{"compound": "Ca3Sn2Ge3", "space_group": "Cmcm", "method": "r2SCAN+rVV10", "spin polarisation of the current, negative for the minority spin [%]": 0.0, "root-mean-square Fermi velocity [10⁵ m/s]": 6.03, "lowest plasma frequency of any direction [eV]": 1.44, "resistivity times mean free path [10⁻¹⁶ Ω m²]": 18.0, "resistivity times mean free path, along the best axis [10⁻¹⁶ Ω m²]": 10.8, "resistivity times mean free path, along the worst axis [10⁻¹⁶ Ω m²]": 108.7}
{"compound": "Sb2Te3", "space_group": "P-3m1", "method": "optB86b-vdW", "energy of formation [eV per atom]": -0.11, "measured": "Sb2Te3 (rhombohedral, R-3m): formation enthalpy = -56.5 kJ/mol, or -0.117 eV/atom (298 K)"}
{"compound": "WO2I2", "space_group": "Imm2", "method": "r2SCAN+D4", "computed least direct gap [eV]": 0.46}
{"compound": "CuCrS2", "space_group": "R3m", "method": "r2SCAN+rVV10", "net moment [μB per atom]": 0.00}
{"compound": "Hf2InN", "space_group": "P6_3/mmc", "method": "r²SCAN", "volume [Å³ per atom]": 16.7}
{"compound": "BeTiO3", "space_group": "R3c", "method": "HSE06", "computed least direct gap [eV]": 4.27}
{"compound": "Na4Nb3SbO12", "space_group": "R3c", "method": "r2SCAN, for one domain at 0 K", "size of the longitudinal piezoelectric coefficient d along c [pC/N]": 14.5}
{"compound": "hexagonal BaH2", "method": "r2SCAN+rVV10", "largest Brillouin figure n⁷p²/ρv [10⁻⁹ m² s/kg]": 571.9, "change of the mean refractive index with pressure [10⁻³ per GPa]": 20.50, "largest stress-optic coefficient [per TPa]": 6.89, "largest acousto-optic figure of merit for longitudinal sound [10⁻¹⁵ s³/kg]": 24.1}
{"compound": "RbYSe2", "space_group": "R-3m", "method": "r2SCAN+rVV10", "static permittivity": 10.8}
{"compound": "K3Ca2Cu2", "space_group": "P-6m2", "method": "r²SCAN", "phonon-limited resistivity at 300 K along the best direction [μΩ cm]": 6.10, "ratio of the highest to the lowest resistivity by direction": 1.36, "phonon-limited resistivity at 77 K by Ziman's formula in r2SCAN [μΩ cm]": 1.31, "rise of the phonon-limited resistivity with temperature at 300 K in r2SCAN [% per K]": 0.35, "Drude lifetime of the electrons at 300 K in r2SCAN [fs]": 42.2, "plasma energy in r2SCAN [eV]": 4.16}
{"compound": "LiBF4", "space_group": "I-4", "system": "temperature: 300", "method": "PET-MAD, anharmonic (SCPH), on a structure that the potential relaxed and DFT didn't", "lowest static frequency in the superlattice at 300 K by SCPH in a learned potential [cm⁻¹]": -16, "static frequency of the softest mode that doubles the cell at 300 K by SCPH in a learned potential [cm⁻¹]": -16, "static frequency of the lowest optical mode at Γ, if it's polar, at 300 K by SCPH in a learned potential [cm⁻¹]": 46, "anharmonicity σ at 300 K by SCPH in a learned potential": 0.37}
{"compound": "Ti4O5", "space_group": "I4/m", "method": "r2SCAN, from the Fermi surface", "mean plasma frequency [eV]": 4.66}
{"compound": "CaGa4O7", "space_group": "C2/c", "method": "r2SCAN+rVV10", "computed band gap [eV]": 3.30}
{"compound": "CaGaGe", "space_group": "P6_3/mmc", "method": "r2SCAN, from the optical spectrum", "plasma energy of the free electrons [eV]": 2.27}
{"compound": "RbBa3Ge4", "space_group": "Pmm2", "method": "r²SCAN", "net moment [μB per atom]": 0.00}
{"compound": "CuBe", "space_group": "Pm-3m", "method": "r²SCAN", "width of the clear window above the lowest plasmon [eV]": 0.00, "width of the hyperbolic range of photon energy [eV]": 0.00, "chroma C*": 10, "lightness L*": 98, "redness a*": -4, "yellowness b*": 9}
{"compound": "PbBr2O4", "space_group": "Fddd", "method": "HSE06", "computed band gap [eV]": 2.51}
{"compound": "pyrochlore In2Ge2O7", "method": "DD-r2SCANH with spin-orbit coupling", "excess of the least direct gap over the band gap by DD-r2SCANH [eV]": 0.00}
{"compound": "Li5Mg2In2Al", "space_group": "R-3m", "method": "PBEsol", "energy of formation [eV per atom]": -0.20}
{"compound": "BaSn2O3", "space_group": "R-3m", "method": "r²SCAN", "density [g/cm³]": 5.04, "energy above competing phases [meV/atom]": 246, "cohesive energy [eV/atom]": 4.65}
{"compound": "Na2LiICl4", "space_group": "C2/m", "method": "r2SCAN+rVV10", "energy of formation [eV per atom]": -1.63}
{"compound": "Li5Sr2Sb4", "space_group": "Immm", "method": "r2SCAN+rVV10", "computed band gap [eV]": 0.00}
{"compound": "Pb5Te3I4", "space_group": "P-1", "method": "r²SCAN", "electronic permittivity": 10.44}
{"compound": "CsZnBO3", "space_group": "P2_13", "method": "HSE06", "computed band gap [eV]": 4.39}
{"compound": "PbHg2S3", "space_group": "C2", "method": "HSE06+D3", "computed band gap [eV]": 2.05}
{"compound": "zircon-type LuPO4", "method": "HSE06, on the structure from r2SCAN, of the electrons alone, at long wavelengths", "refractive index in HSE06": 1.749, "birefringence in HSE06": 0.089, "measured": "refractive index = 1.855 (at 589 nm, along c)"}
{"compound": "NiPo2", "space_group": "P-3m1", "method": "r²SCAN", "computed band gap [eV]": 0.00}
{"compound": "KScSeS", "space_group": "R-3m", "method": "HSE06", "computed band gap [eV]": 2.41}
{"compound": "Ti2PTe2", "space_group": "R-3m", "method": "PBEsol", "resistivity at 300 K of a square wire 8 nm wide [μΩ cm]": 54.7}
{"compound": "defect chalcopyrite CdGa2Te4", "method": "r2SCAN+rVV10", "computed band gap [eV]": 1.60}
{"compound": "tetragonal TlS", "space_group": "I4/mcm", "method": "r2SCAN+rVV10", "volume [Å³ per atom]": 25.8, "measured": "volume = 25.76 Å³/atom (diffraction)"}
{"compound": "α-NaSbS2", "system": "temperature: 300, bands: hse06, carriers: holes, doping: 19", "method": "perturbation theory (r2SCAN)", "electronic permittivity, as AMSET was given it": 6.9}